r2SCAN gives InNaSTe (#9) (on the lattice of NaGaSTe) a static relative permittivity of 8.8.
PBEsol predicts that ordered MgSn<sub>0.5</sub>Ge<sub>0.5</sub>P<sub>2</sub> (#82) has an atomic volume of 23.4 A^3/atom.
LDA predicts that As<sub>3</sub>BiTi<sub>2</sub> (#42) has a density of states N(E) averaged over approximately E<sub>F</sub> ± 0.4 eV of 0.323 states/eV per atom.
r2SCAN+D3(BJ) gives ordered Cd<sub>0.25</sub>Mg<sub>0.25</sub>Zn<sub>0.5</sub>Te (#82) an average electron effective mass of 0.14 m_e.
optB88-vdW predicts that Pd<sub>2</sub>Pt (#164) (+3% biaxial strain in the (0001) plane) has a lowest zone-center optical phonon frequency (negative if imaginary) of 83.61 cm⁻¹.
optB88-vdW predicts that tetragonal calcium tungstate (+1% uniaxial strain along [001]) has an atomic volume of 13.3 A^3/atom. In experiments on unstrained CaWO4 (I41/a), the volume is 13.03 Å³/atom (diffraction).
HSE06 gives Pd<sub>3</sub>Pt<sub>2</sub> (#139) a formation energy per atom of -0.03 eV/atom.
AM05 predicts that BaPdS2O6 (C2/c) has a m<sub>h</sub>* (harmonic average over directions) of 2.043 m_e.
HSE06+D3(BJ) predicts that Au3SF2 (Immm) (+1.6% uniaxial strain along [100]) has an atomic volume of 16.5 A^3/atom.
MACE-MPA-0 (machine-learned potential) predicts that Mg<sub>2</sub>SSe<sub>2</sub>Te<sub>3</sub>Zn<sub>4</sub> (#6) has an incompressibility of 46 GPa.
LDA predicts that Zr2In (I4/mmm) has a formation energy per atom of -0.29 eV/atom.
WC gives AgZn<sub>2</sub>Zr<sub>3</sub> (#123) (remark: doubtful: it includes the strain energy of another functional's geometry) a formation energy per atom of -0.21 eV/atom.